DFT results

OFR2 run on HfPdSi (P-62m) finished: N(E) within ~0.2 eV of EF = 0.383 states/eV per atom
r2SCAN+rVV10 run on NbW₂SnS₈ (P3m1) finished: N(E) within ~0.4 eV of EF = 0.226 states/eV per atom
HSE06 hybrid DFT run on ordered Mg₀.₂₅Zn₀.₇₅S (P3m1), V_S (q = 0) (site 8 of 8), 48-atom supercell, referenced to the pure elements (remark: doubtful: it includes the strain energy of another functional's geometry) finished: E_f = 3.86 eV
HSE06 hybrid DFT run on germanium(IV) oxide (GeO₂) (C2/m) finished: theoretical energy gap = 4.21 eV; vs expt.: GeO2 (rutile, P42/mnm): band gap 4.68 eV (10 K, optical absorption)
PET-OMat-S+D3(BJ) (machine-learned potential) run on Na₂HfI₆ (R3̄) finished: C44 = 6.80 GPa, Poisson's ratio from the Hill-averaged bulk and shear moduli = 0.257
r2SCAN meta-GGA run on ordered Sr₀.₅Ca₂.₅Mg₂ (P4/mmm), (110) face, 8.4-Å-thick slab finished: N(E) within ~0.2 eV of EF = 0.960 states/eV per atom
DFT (PBEsol) run on GaAlNP (Pmn21), neutral Ga-on-P antisite, 32-atom cell, from the pure elements finished: E_f = 2.15 eV
DFT (PBEsol) run on Pb₆SSe₃Te₂ (C2/m) finished: bulk modulus = 50 GPa
HSE06 hybrid DFT run on K₃NbSe₂Te₂ (Fmm2), As_Te, 1 out of 8 finished: a = 10.77 Å, lattice constant b = 12.73 Å, lattice parameter c = 8.622 Å, average distance from the dopant atom to the nearest neighboring atom = 2.445 Å, lattice volume change on a per-atom basis = -0.554 %
HSE06 hybrid DFT run on MgTiNb₂O₈ (C2) finished: theoretical largest energy gap near the Fermi level = 4.129 eV, theoretical occupied-unoccupied gap = 4.129 eV
r2SCAN+D4 run on InGa2As2Sb (Cm), (010) surface, 6.3 Å film finished: ionization potential (IP) = 5.08 eV
DFT (PBEsol) run on TaCrAlC, (101̄0) slab, film thickness ~8 Å, plane indexed on the ordered lattice, Si replacing the outermost Al atoms (remark: doubtful) finished: electron work function = 4.31 eV
DFT (PBEsol) run on Y3Sc2Sb3 (P63/mcm), Lu substituting for Y, 1 in 12 finished: substitution energy E_sub = 0.28 eV
r2SCAN meta-GGA run on neodymium monophosphide (NdP) (Fm3̄m), Sc_Nd, 1 out of 16 finished: total spin moment per cell = 45.06 Bohr magnetons
r2SCAN meta-GGA run on manganese tungsten oxide (MnWO₄) (P2/c) finished: a = 4.787 Å, lattice constant b = 5.755 Å, lattice parameter c = 5.004 Å; vs expt.: a = 4.823, b = 5.753, c = 4.992 Å (monoclinic wolframite, 1.5 K, diffraction, on the paper's own axes)
DFT (PBEsol) run on Sr₂Cu (I4/mcm), (101) face, 5.1-Å-thick slab finished: N(E) within ~0.2 eV of EF = 0.882 states/eV per atom
r2SCAN meta-GGA run on TiRh2Fe (C2/m) (remark: doubtful: it relaxed to a cell whose proportions differ from the given one's by over 8%) finished: transverse elastic wave velocity in the polycrystal = 2.857 km s⁻¹, Debye temperature derived from elastic moduli = 397.3 K
r2SCAN+D3(BJ) run on ordered GaTe₀.₁₂₅Se₀.₈₇₅ (P1) finished: a = 3.800 Å, lattice constant b = 6.572 Å, lattice parameter c = 16.68 Å
optB88-vdW run on La₈As₅S₃ (R3̄m) finished: N(E) within ~0.4 eV of EF = 0.306 states/eV per atom
DFT (PBEsol) run on CdZn₂STe₂ (Imm2) (remark: without LO-TO splitting) finished: highest Γ-point phonon frequency = 254 cm⁻¹
r2SCAN meta-GGA run on MgCdPt₄Ga₂ (Cmmm) finished: formation energy from the elements = -0.61 eV atom⁻¹
SOGGA run on Nb₁₃Rh₃ (Amm2), V_Nb (q = 0) (site 7 of 7), Nb-rich limit, 32-atom supercell (remark: doubtful: it includes the strain energy of another functional's geometry) finished: E_f = 3.33 eV
HSE06 hybrid DFT run on beta-moly disilicide (P6₂22), Se_Mo, 1 out of 9 finished: theoretical occupied-unoccupied gap = 0.000 eV
DFT (PBEsol) run on Mg₂Pd₃Sn (P3̄m1), (101̄0) face, 7.8-Å-thick slab finished: N(E) within ~0.2 eV of EF = 0.425 states/eV per atom
DFT (PBEsol) run on Mg₃Sc₆O (R3̄m), Sc_Mg (q = 0), supercell size: 40 atoms finished: N(E) within ~0.4 eV of EF = 1.301 states/eV per atom
r2SCAN+rVV10 run on ScCr6Ge6 (P6/mmm), (10-11) surface, 11.5 Å film (remark: doubtful: the cells may be in different spin or electronic states, so their differences needn't come from the stated change) finished: surface formation energy = 2.12 J m-2
DFT-LDA run on Ti₃Ta₂NbRu₆ (P4mm) finished: N(E) within ~0.4 eV of EF = 1.089 states/eV per atom
MS-PBEl run on CaScPt₂Ga₂ (P3̄m1), Pt_Ga (q = 0), 36-atom supercell, referenced to the pure elements (remark: doubtful: it includes the strain energy of another functional's geometry) finished: E_f = 0.52 eV
r2SCAN meta-GGA run on TiPt₂Ga (Pmmn), V_Ga (q = 0), supercell size: 32 atoms finished: average outward movement of the atoms coordinating the defect site = -0.059 Å, maximum host-atom displacement Δr_max = 0.203 Å
r2SCAN meta-GGA run on In₂Ga₂AlAs₃Sb₂ (Cm) finished: formation energy from the elements = -0.33 eV atom⁻¹
r2SCAN meta-GGA run on HgZn₂O₃ (Fdd2), (010) face, 5.1-Å-thick slab finished: theoretical energy gap = 2.01 eV
DFT (PBEsol) run on PtCuAl₄ (C2/m), (100) face, 6.7-Å-thick slab finished: surface formation energy = 1.40 J m-2